formula  symmetry  system  method  volume per atom [Å^3/atom]  expt.
tetragonal ordered PbSnTe₀.₅S₀.₅Se  P4/mmm  periodic 1/1 multilayer  GGA-PBEsol  28  -
CoPdNi  P3m1  -  GGA-PBEsol  12  -
trigonal In₃As₂P  P3m1  -  GGA-PBEsol  27  -
Cd3ZnS2Se2  Pm  -  PET-MAD-S 1.6 (machine-learned potential)  25  -
Sb4S2TeSeI4  Pm  1 + 1 superlattice  PBE+D3(BJ)  31  -
tetragonal AgPtCuAl  P4/mmm  periodic 1/1 multilayer  EAM (force field)  15  -
tetragonal ordered ZnS₀.₂₅Se₀.₅Te₀.₂₅  I-42m  -  GGA-PBE  24  -
trigonal CoNiPtCu₃  P3m1  periodic 2/2 multilayer  EAM (force field)  12  -
orthorhombic WGeSi  Cmmm  -  r2SCAN meta-GGA  14  -
tetragonal Pt₂NiPdSi₂  P-4m2  periodic 1/1 multilayer  MACE-MPA-0 (machine-learned potential)  15  -
rutile titanium dioxide  P4₂/mnm  -  DFT-LDA  10  volume 10.38 Å³/atom (diffraction)
monoclinic HfZr₂MoC₄  Cm  -  r2SCAN meta-GGA  13  -